Computed values

Within r2SCAN meta-GGA, LaSF [P4/nmm] is found to have a cell volume per atom of 19 A^3/atom. As measured, it has a volume of 19.09 Å³/atom (diffraction). Within DFT-LDA, Ir2Ti2SiGe [No. 187] is found to have a cell volume per atom of 14 A^3/atom. Within DFT (PBEsol), Cu2PrLaO6 [No. 155] (periodic 1/1 multilayer) is found to have a cell volume per atom of 11 A^3/atom. NbAu4Ag [P4/mmm] was studied in PET-MAD-S 1.6 (machine-learned potential), where its cell volume per atom equals 18 A^3/atom. Within HSE06 hybrid DFT, Zn2Au2CaSr [No. 26] (periodic 1/1 multilayer) is found to have a cell volume per atom of 23 A^3/atom. Within MACE-MPA-0 (machine-learned potential), PtAuAg2 [R-3m] (2 + 2 superlattice) is found to have a cell volume per atom of 17 A^3/atom. Mg3Pt [No. 221] was studied in r2SCAN meta-GGA, where its cell volume per atom equals 18 A^3/atom. Experimentally, Mg3Pt (P63/mmc) has a volume of 18.87 Å³/atom (diffraction). Within DFT (PBEsol), Fe2NiCo [No. 44] is found to have a cell volume per atom of 11 A^3/atom. Within r2SCAN meta-GGA, Cu2Ni2Sr2SiGe [No. 156] (periodic 1/1 multilayer) is found to have a cell volume per atom of 19 A^3/atom. CuIn [No. 194] was studied in r2SCAN meta-GGA, where its cell volume per atom equals 19 A^3/atom. SnMg2GeO6 [No. 12] (periodic 1/1 multilayer) was studied in MACE-MPA-0+D3(BJ) (machine-learned potential), where its cell volume per atom equals 10 A^3/atom. Sr2AlInBi4 [Pmma] (2 + 2 superlattice) was studied in r2SCAN+D4, where its cell volume per atom equals 30 A^3/atom.